orthorhombic Hf3SiO8 (space group Cmmm)
functional: HSE06 hybrid DFT
theoretical smallest direct gap: 4.449 eV

monoclinic Sc4InAlN6 (space group C2/m), uniaxial strain ∥ [001]: +2%, transverse dimensions constant
functional: PBE0
theoretical smallest direct gap: 2.903 eV

rhombohedral Cd2TiSnO6 (space group R3), (0001)-plane biaxial strain: +2%, cell clamped out of plane
functional: LAK
theoretical smallest direct gap: 2.887 eV

P-AuBr, uniaxial strain ∥ [100]: -2.25%, transverse dimensions constant
functional: revPBE+D3(BJ)
theoretical smallest direct gap: 1.633 eV

B2PN (space group P-4m2)
functional: HSE06 hybrid DFT
theoretical smallest direct gap: 1.486 eV

monoclinic In2SbBr (space group Cm)
functional: PBE+D3(BJ)
theoretical smallest direct gap: 0.417 eV

ZrSe2 (space group Pca21)
functional: rVV10
theoretical smallest direct gap: 0.845 eV
measured: ZrSe2 (P-3m1): smallest direct gap 1.61 eV

tetragonal ordered YSc2.5Ga0.5N4 (space group P4/mmm), -1% equibiaxial strain in (001)
functional: HSE06 hybrid DFT
theoretical smallest direct gap: 1.114 eV